Calculated properties

rVV10 run on ZrHfBr5Cl [#8] finished: mean atomic volume = 29.8 Å3/atom
SCAN run on Ga2InZr [#119] finished: mean atomic volume = 18.7 Å3/atom
vdW-DF2 run on Al2Sr2Si2P3N3 [#1] finished: mean atomic volume = 18.3 Å3/atom
r2SCAN run on In2K3I5 [#12] finished: mean atomic volume = 44.0 Å3/atom
r2SCAN+rVV10 run on CaLaPd [Cmcm] finished: mean atomic volume = 31.2 Å3/atom
EAM (force field) run on FeTa5 [#123] finished: mean atomic volume = 16.6 Å3/atom
r2SCAN run on TiBaP2S8 [#147] finished: mean atomic volume = 22.2 Å3/atom
rev-vdW-DF2 run on SnS [#36], pressurized to 1 GPa finished: mean atomic volume = 23.9 Å3/atom [lab value: SnS (Pnma) at ambient pressure: volume = 24.31 Å³/atom (diffraction)]
PBEsol run on AuCsSe [#63] finished: mean atomic volume = 35.1 Å3/atom [lab value: volume = 35.34 Å³/atom (diffraction)]
MS1 run on ZrRuCoP2 [I-4m2] finished: mean atomic volume = 13.5 Å3/atom
rSCAN run on NiAgNbTa [#99] finished: mean atomic volume = 16.0 Å3/atom
optB86b-vdW run on rock-salt YN finished: mean atomic volume = 14.5 Å3/atom [lab value: volume = 14.50 Å³/atom (diffraction)]